First-principles data

* TlGaF<sub>6</sub> (R-3), neutral F-site vacancy, calculated in a cell of 32 atoms: DFT-LDA net spin magnetization integrated over the cell 0.926 Bohr magnetons, maximum site-projected spin moment 0.444 Bohr magnetons
* CaHgO2 (R-3m), (11-20) surface, 7.1 Å film: DFT-LDA specific surface energy 0.89 J/m^2
* TiSiSb (P4/nmm), (100) surface, 10.8 Å film: vdW-DF-cx electron work function 4.12 eV
* Li2CdSiS4 (I-4): HSE06 hybrid DFT a-axis lattice constant 5.617 Å, cell length c 10.58 Å, crystal density 2.812 g/cc, nearest-neighbor distance averaged over all atoms 2.264 Å, shortest interatomic contact 2.132 Å; vs measured: Li2CdSiS4 (orthorhombic, Pmn21): density 2.88 g/cm³ (X-ray density)
* Mg2NiO3 (P-3m1): r2SCAN meta-GGA a-axis lattice constant 2.974 Å, cell length c 7.210 Å
* Cr<sub>4</sub>SbSe<sub>8</sub> (R-3m), Te-on-Se substitution (3-fold site), 1/16 substitution: DFT (PBEsol) average DOS within approximately ±0.4 eV of the Fermi level 0.421 states/eV per atom, spin polarization near E<sub>F</sub> 84.18 %, net spin magnetization integrated over the cell 22.16 Bohr magnetons, maximum site-projected spin moment 3.068 Bohr magnetons
* Zr<sub>2</sub>AlN MAX phase: r2SCAN meta-GGA average DOS within approximately ±0.4 eV of the Fermi level 0.371 states/eV per atom
* Ca<sub>6</sub>PdAu<sub>5</sub> (Cmmm), (010) surface plane, slab thickness = 15.1 Å: TM (remark: doubtful: it includes the strain energy of another functional's geometry) specific surface energy 0.81 J/m^2
* LaHCl<sub>2</sub> (R3m), neutral La interstitial, calculated in a cell of 28 atoms: rVV10 net spin magnetization integrated over the cell 3 Bohr magnetons, maximum site-projected spin moment 0.430 Bohr magnetons
* BaCaF<sub>2</sub> (R-3m), (10-10) surface plane, slab thickness = 7.5 Å: DFT (PBEsol) electron work function 2.48 eV
* pseudobrookite-type Al<sub>2</sub>TiO<sub>5</sub>, Zn-on-Ti substitution, 1/6 substitution: DD-RSH-CAM (remark: doubtful: a hybrid seldom loses a moment, so this one has probably kept a false state from its start) theoretical widest gap in the density of states around E<sub>F</sub> 3.161 eV, net spin magnetization integrated over the cell 0.000 Bohr magnetons, maximum site-projected spin moment 0.310 Bohr magnetons
* K<sub>2</sub>CuVSe<sub>4</sub> (Fddd): DFT (PBEsol) theoretical lowest direct bandgap 1.176 eV
* CsNaTlSb (R3m): HSE06 hybrid DFT theoretical band-gap energy 0.79 eV
* ScZr<sub>2</sub>Au<sub>6</sub> (C2/m): DFT (PBEsol) Θ<sub>D</sub> (elastic) 189.5 K
* ZnTe (P42/mnm), (100) surface, 18.5 Å film: r2SCAN+SOC theoretical lowest direct bandgap 1.807 eV; vs measured: bulk ZnTe (F-43m): band gap 2.26 eV
* Zn<sub>2</sub>GeTe<sub>4</sub> (I-42m): HSE06 hybrid DFT electron band mass 0.48 m_e
* Pb2TeSe (Pmma): DFT-LDA (remark: doubtful: it includes the strain energy of another functional's geometry) ΔH<sub>mix</sub> relative to PbTe (Cmcm) and PbSe (Cmcm) 33.44 meV atom⁻¹
* BaIrNiSi2 (I-4m2): MACE-MPA-0 (machine-learned potential) bulk modulus B<sub>0</sub> 75 GPa
* Fe<sub>4</sub>Co<sub>3</sub>, slab model of the (001) surface, around 10 Å thick, {100} surface in the parent cubic setting, substitutional Cr on the outermost Fe sites: HSE06 hybrid DFT average DOS within approximately ±0.2 eV of the Fermi level 0.207 states/eV per atom, spin polarization near E<sub>F</sub> 11.08 %, maximum site-projected spin moment 3.196 Bohr magnetons
* BaNi<sub>3</sub>Ga<sub>2</sub> (P-1), (001) surface plane, slab thickness = 13.9 Å: DFT (PBEsol) average DOS within approximately ±0.2 eV of the Fermi level 0.710 states/eV per atom
* VMn<sub>2</sub>Co (Fm-3m): MACE-MPA-0 (machine-learned potential) lowest Γ-point phonon frequency excluding acoustic modes (imaginary reported as negative) 163.5 1/cm
* Sc<sub>2</sub>Pt<sub>2</sub>Ga<sub>3</sub>Al (Cm), (010) surface plane, slab thickness = 10.5 Å: optB88-vdW electron work function 4.65 eV
* Re<sub>2</sub>SSe<sub>3</sub> (P-1), two-dimensional (2D) nanosheet, 2L: rVV10 ionisation energy 5.40 eV
* Ba<sub>3</sub>PdSn<sub>3</sub> (P-1): optB88-vdW average DOS within approximately ±0.4 eV of the Fermi level 0.598 states/eV per atom